1. stannite CZTSe, gold incorporated on the copper sublattice, 1 out of 8: M06-SX (remark: doubtful) calculated widest band gap in the vicinity of the Fermi level 0.758 eV; vs observed: undoped Cu2ZnSnSe4 (kesterite): band gap = 1.0 eV (direct)
2. orthorhombic Zn2PN3 [#36], antimony incorporated on the nitrogen sublattice (next to 1 P), 1 out of 18: MS-B86bl calculated widest band gap in the vicinity of the Fermi level 1.454 eV, calculated energy gap between occupied and unoccupied states 1.454 eV; vs observed: undoped Zn2PN3 (Cmc21): band gap = 3.8 eV (powder, 295 K, diffuse reflectance)
3. rhombohedral SnSb2Te4 [#166], iridium incorporated on the antimony sublattice, 1 out of 8: revPBE0 calculated widest band gap in the vicinity of the Fermi level 1.022 eV, calculated energy gap between occupied and unoccupied states 1.022 eV
4. tetragonal BaCa2Ti2H14 [#139]: r²SCAN calculated widest band gap in the vicinity of the Fermi level 1.734 eV, calculated energy gap between occupied and unoccupied states 1.734 eV